FeTi6TeS (space group P-6, no. 174) | PBEsol | formation energy from the elements: -0.7 eV atom⁻¹
ordered Hf0.25Ti0.75O2 (space group Cmmm, no. 65) | GLLB-SC (remark: doubtful) | CBM effective mass: 1.13 m₀
wurtzite gallium(III) nitride (space group P63mc, no. 186) | PBEsol | lowest zone-center optical phonon frequency (negative if imaginary): 137.9 cm⁻¹ | mean electronic dielectric constant ε∞: 5.835; vs measured: electronic permittivity = 5.35
ordered KCd0.5Hg0.5Cl3 (space group P4/mmm, no. 123) | PBE | hole effective mass (harmonic mean over directions): 0.535 m₀
alpha-tungsten monoboride | LDA | volume: 10 A^3/atom; vs measured: volume = 10.27 Å³/atom (diffraction)
YInAlN3 (space group C2/m), on the lattice of ScInAlN3 | PBEsol (remark: without LO-TO splitting) | highest-frequency Γ mode without LO–TO splitting: 696 cm⁻¹
BaWF6 (space group Fm-3m) | PBE | volume: 24 A^3/atom
ordered Si0.5Ge0.5 (space group P-3m1, no. 164) | GFN1-xTB (tight binding) | volume: 23 A^3/atom